Simulation summary

Crystal, Symmetry, System, Functional, Remark, Result, expt.
MnBi2Se4, -, atomically thin sheet, SCAN, -, net magnetization 0.7 μ_B/atom, -
Al4AsPSb2, "Pm, no. 6", -, PBE, -, average distance from the Al site to its 4 nearest neighbors 2.567 angstrom, -
Zn7S4Se3, "R3m, no. 160", R3m order with 43% unlike pairs, PBE, doubtful: it includes the strain energy of another functional's geometry, energy relative to the R3m ordering with 14% unlike pairs -0.189 meV/atom, -
CaZn2N2, "P-3m1, no. 164", on the lattice of SrZn2N2, r²SCAN, -, theoretical Eg^dir 0.711 eV, "unstrained CaZn2N2 (crystalline CaZn2N2, P-3m1): band gap = 1.9 eV (powder, 300 K, optical absorption)"